1. InGaSe2 in R3m: PBE+D3(BJ) formation energy per atom -0.49 eV atom⁻¹
2. 1T-PdTe₂, at 3 GPa: PBEsol a 3.997 angstrom, unit-cell parameter c 4.980 angstrom, calculated density 8.714 g/cm3, mean distance to the closest neighbouring atom 2.679 angstrom, minimum distance from Pd to its nearest neighbors 2.679 angstrom, d_max from Pd to its first coordination shell 2.679 angstrom; vs experiment: PdTe2 (Cd(OH)2 (C6) type, P-3m1) at ambient pressure: density 8.3 g/cm³ (single crystal, X-ray density); PdTe2 (Cd(OH)2 type, P-3m1) at ambient pressure: a = 4.037, c = 5.126 Å (293 K, X-ray powder diffraction)
3. orthorhombic Ni₃Pt₃Fe₂ in Cmmm, at 20 GPa: r²SCAN magnetic moment per atom 1.27 μB/atom
4. perovskite CoKF₃ in Pm3̄m: PBE density of states N(E) averaged over approximately EF ± 0.2 eV 0.922 states/eV per atom, near-EF spin polarization -99.91 %, maximum site-projected spin moment 2.656 μ_B; vs experiment: ordered moment 3.33 μB (powder, for Co, neutron diffraction)